Computed values

Task: estimate the r2SCAN meta-GGA result for Mg3TeO6 in R3.
Answer: high-frequency dielectric constant ε_∞ 3.23, lowest optical phonon frequency ω_opt(Γ) 224 cm⁻¹, top of the phonon spectrum at Γ with the LO–TO correction applied 771 cm⁻¹ and average polar-mode frequency ⟨ω⟩ 350 cm⁻¹

Task: estimate the r2SCAN+rVV10 result for Bi2SnSe4 in P3m1.
Answer: atomic volume 29.4 Å3/atom

Task: estimate the r2SCAN meta-GGA result for LiSc2Ru in Fm-3m.
Answer: volumetric mass density 4.74 g cm⁻³, E_coh 4.33 eV per atom and total DOS at the Fermi energy 0.705 per eV per atom

Q: What does DFT (PBEsol) give for FeB-type YPt in Pnma?
A: The maximum-to-minimum directional resistivity ratio is 1.88, the e-ph-limited resistivity at room temperature, minimised over current direction is 16.71 μΩ-cm, the resistivity of a square wire of width 8 nm at room temperature is 31.9 μΩ-cm, the electron mean free time in the Drude model at room temperature is 15.8 fs, the Drude plasma frequency ω_p from PBEsol is 3.85 eV and the Ziman resistivity ρ_e-ph at T = 77 K is 4.01 μΩ-cm.

Task: estimate the r2SCAN+rVV10 result for Li2ZnAl in F-43m.
Answer: ratio of the second-largest to the largest principal plasma energy 1

Q: What does r2SCAN meta-GGA give for BaInSn3 in I4mm?
A: The atomic volume is 32.0 Å3/atom.

Task: estimate the DFT (PBEsol) result for MgAlSi in Pnma.
Answer: atomic volume 17.5 Å3/atom

Task: estimate the r2SCAN meta-GGA result for K2HfO3 in P63/mcm.
Answer: high-frequency dielectric constant ε_∞ 3.23

Q: What does r2SCAN+rVV10 give for Y7C3OI6 in Pmma?
A: The energy of exfoliation is 11.8 meV/Å².

Task: estimate the r2SCAN meta-GGA result for Cd2B5O9At·H2O in P1.
Answer: formation energy per atom -2.00 eV per atom

Task: estimate the HSE06 hybrid DFT result for Nd2Ti2O5S2 in I4/mmm.
Answer: ε_s 87.6

Task: estimate the r2SCAN+rVV10 result for chalcopyrite AgGaSe2 in I-42d.
Answer: atomic volume 24.5 Å3/atom
Measurements on it find a volume of 24.42 Å³/atom (diffraction).

Q: What does DFT (PBEsol) give for Ca4IrN3 in P21/m?
A: The magnetic moment per atom is 0.00 μ_B/atom.

Q: What does r2SCAN meta-GGA give for Zr7Rh3 in P63mc?
A: The formation energy per atom is -0.53 eV per atom.

Task: estimate the HSE06, intrinsic part, bands filled at 300 K result for BaHg2Bi2 in P-3m1.
Answer: spin Hall conductivity σ_SH from the HSE06 hybrid functional 294 ħ/e S/cm and collinear spin Hall conductivity from HSE06 with spins parallel to the spin current 147 ħ/e S/cm

Q: What does the Wannier-Mott model (on r2SCAN's masses and permittivity) give for α-zirconium nitride bromide?
A: The Wannier–Mott exciton Rydberg energy Ry* is 0.172 eV and the exciton Bohr radius (Wannier-Mott model) is 8.1 angstrom.

Task: estimate the PBEsol with the coupling to phonons result for Lu2RhIr in P4/mmm.
Answer: γ 4.20 mJ/(mol K²)

Task: estimate the r2SCAN+rVV10 result for NaLa2O2(PO4) in C2.
Answer: formation energy per atom -3.15 eV per atom

Task: estimate the r2SCAN meta-GGA result for beta-NaFeO2-type lithium indium selenide.
Answer: high-frequency dielectric constant ε_∞ 5.27, lowest optical phonon frequency ω_opt(Γ) 44 cm⁻¹, top of the phonon spectrum at Γ with the LO–TO correction applied 355 cm⁻¹ and average polar-mode frequency ⟨ω⟩ 151 cm⁻¹

Task: estimate the DFT (PBEsol) result for Hf2SnN MAX phase in P63/mmc.
Answer: formation energy per atom -1.15 eV per atom

Q: What does r2SCAN with independent particles and G0W0's gap, at long wavelengths give for MgTi2Rh2Sn2 in I-42d (gap: G0W0, wavelength: 589, thickness: 30)?
A: The static refractive index in the independent-particle approximation is 4.58 and the Δn(ω→0) in the IPA is 0.082.

Q: What does an optimally tuned hybrid (PBE-based) give for In2SeS2 in I41md?
A: The tuned fraction of short-range exact exchange is 34.6 % and the ⟨r²⟩ − ⟨r⟩² of the Wannier function used for tuning is 2.30 Å².

Q: What does HSE06 hybrid DFT give for Ba2AcTaO6 in R3?
A: The atomic volume is 17.5 Å3/atom.

Task: estimate the DFT (PBE) result for CaReCN in P63mc.
Answer: atomic volume 11.5 Å3/atom